Simulation summary

O4 Ti1 V1 (P2_1/m), Br_O defect (site 4 of 4), 1/16 substitution; PBEsol; lattice parameter a: 5.938 Å; unit-cell parameter b: 3.750 Å; unit cell dimension c: 8.618 Å; avg. dopant–NN distance (2 neighbors): 2.519 Å; volumetric strain based on volume per atom: 0.531 %
Ta3VCr2Co2 (I4mm); RPA@PBEsol (remark: doubtful: it includes the strain energy of another functional's geometry); formation energy per atom: -0.08 eV atom⁻¹
(11-20)-oriented Au1 In1 Sb2 surface (P3m1), film 4.3 angstroms in thickness; PBEsol+D3(BJ) (remark: doubtful: it includes the strain energy of another functional's geometry); surface energy γ: 0.67 J m⁻²
(10-10)-oriented Ni1 Pd1 Sn2 surface (P-3m1), film 10.4 angstroms in thickness; HSE06 (remark: doubtful); mean density of states in a window of roughly ±0.2 eV centred on EF: 0.367 states/eV per atom
Mg2 Sn4 Sr1 (P-1), V_Mg⁰ defect, simulation box of 28 atoms; PBEsol; mean density of states in a window of roughly ±0.4 eV centred on EF: 0.389 states/eV per atom
hexagonal β-CuCNS; r2SCANh; calculated largest gap near EF: 2.952 eV; calculated E_LUMO − E_HOMO: 2.952 eV; vs lab value: band gap = 3.6 eV
(0 1 0)-oriented Ag1 Ca1 La1 Te3 surface (P2_1/m), film 8.7 angstroms in thickness; PBEsol; surface energy γ: 0.73 J m⁻²
UOTe (uranium oxytelluride) (P4/nmm), V_U⁰ defect, simulation box of 24 atoms; HSE06; net μ_spin per cell: 11.56 μ_B; highest spin moment of any atom: 1.655 μ_B
Fe4 Si3 Ti1 (P4/mmm), Ge_Si defect (site 3 of 3), 1/12 substitution; HSE06; energy of substitution: 1.37 eV
Pb7 Se6 Te1 (P-1); TPSS; calculated largest gap near EF: 0.435 eV; calculated E_LUMO − E_HOMO: 0.435 eV
CoPt (R3m), (11-20) surface, 6.7 Å film; r2SCAN+rVV10; calculated electronic band gap: 0.00 eV; vs lab value: bulk CoPt (phase not stated): band gap = 0 eV (metallic, no gap)
LaAgSeSO8 (P3m1); SevenNet-0 (machine-learned potential); atomic volume: 16.4 A^3/atom
(11-20)-oriented Cd3 S1 Se4 Zn2 surface (R3m), film 6.2 angstroms in thickness; optPBE-vdW (remark: doubtful: it includes the strain energy of another functional's geometry); surface energy γ: 0.43 J m⁻²
Cd4 Mg2 Se1 Te5 (Pmm2), V_Te⁰ defect (site 2 of 5), simulation box of 24 atoms; r²SCAN; average outward displacement of the defect's nearest neighbors: -0.248 Å; maximum atomic displacement in the host lattice: 1.249 Å
V3Zn2N (P4132), (001) surface, 4.9 Å film; r2SCAN+rVV10; work function Φ: 4.18 eV
As1 In4 P2 Sb1 (I-4), Se_P defect (site 1 of 2), 1/10 substitution; LDA; calculated E_LUMO − E_HOMO: 0.000 eV